Calculated properties

Formula; Space group; Case; Method; Remark; Volume [A^3/atom]; measured
InAl3O6; Cm, No. 8; +2.4% equibiaxial strain in (010); GGA-PBEsol; -; 11; -
FePt3Ni2; P2/m; +1.6% biaxial strain in the (001) plane; EAM (force field); -; 13; -
TaGeSi; Pmc21, No. 26; -; GGA-PBEsol; -; 16; -
La2TiRuO6; P4/mmm, No. 123; -; MACE-MPA-0 (machine-learned potential); -; 13; -
SbAlPAs; Pmm2, No. 25; 1 GPa; PET-OMat-S (machine-learned potential); doubtful: it relaxed to a cell whose proportions differ from the given one's by over 8%; 26; -
Ag3Cu2NiSn2; Pm, No. 6; -0.75% equibiaxial strain in (001); GGA-PBE; -; 17; -
MgZn3O4; P3m1, No. 156; -; MACE-MPA-0+D3(BJ) (machine-learned potential); -; 12; -
LiSb3S8; P21/c; at 3 GPa; PET-OMat-S (machine-learned potential); -; 22; -
Sn3S2Se; P-3m1, No. 164; -; PET-OMat-S (machine-learned potential); -; 26; -
bcc In; -; -; GGA-PBEsol; -; 26; In (I4/mmm): volume = 26.02 Å³/atom (diffraction)
Pb4As; I4/mmm, No. 139; -; GGA-PBE; -; 30; -
FeCoNi2; R3m, No. 160; 1.5 GPa; PET-OMat-S (machine-learned potential); -; 11; -
zinc-blende HgS; -; -; Stillinger-Weber (force field); -; 25; volume = 25.05 Å³/atom (diffraction)
Pb4S3Se; Cmmm, No. 65; -; SevenNet-l3i5 (machine-learned potential); -; 28; -
GeSi3; P3m1, No. 156; -2% equibiaxial strain in (10-10); GFN1-xTB (tight binding); -; 22; -
InGa2P3; I-4m2, No. 119; +0.75% equibiaxial strain in (110); GFN1-xTB (tight binding); -; 24; -
WTaSi4; Cmme, No. 67; -; GGA-PBEsol; -; 14; -
InGa2P2As; Imm2; +2.4% uniaxial strain along [100]; GGA-PBE; -; 24; -
Cd3MgS3Se; P3m1; -; GGA-PBEsol; -; 25; -
Nb4AsP3; C2, No. 5; +3% [010] uniaxial strain; PET-OMAD-S (machine-learned potential); -; 16; -
SnSi3O8; P2/m, No. 10; -; r²SCAN; -; 9; -
Hf3Ti4N7; Immm, No. 71; -; r²SCAN; -; 10; -
LaGeAs; I-4m2, No. 119; -; GGA-PBE; -; 25; -
InBi3Te3; R3m, No. 160; +3% equibiaxial strain in (0001); optB88-vdW; -; 36; -
Sn4S5Se3; Cm, No. 8; -1% equibiaxial strain in (001); GGA-PBE; -; 26; -
Cu2GeSiO6; R3; -; MACE-MPA-0 (machine-learned potential); -; 10; -
B3AlP2Sb2; Amm2; -; PET-OMAD-S (machine-learned potential); -; 17; -
WPtSi; Cmcm, No. 63; -; GGA-PBE; -; 15; -
WMoO4; Cm, No. 8; 2 GPa; PBE+D3(BJ); -; 11; -
Si3CO8; Cmmm, No. 65; -; SevenNet-l3i5 (machine-learned potential); doubtful: it relaxed to a cell whose proportions differ from the given one's by over 8%; 8; -
MgIn3; P4/mmm; started as Cmmm; GGA-PBE; -; 26; -
InAl2As2Sb; P3m1; -; GGA-PBE; -; 28; -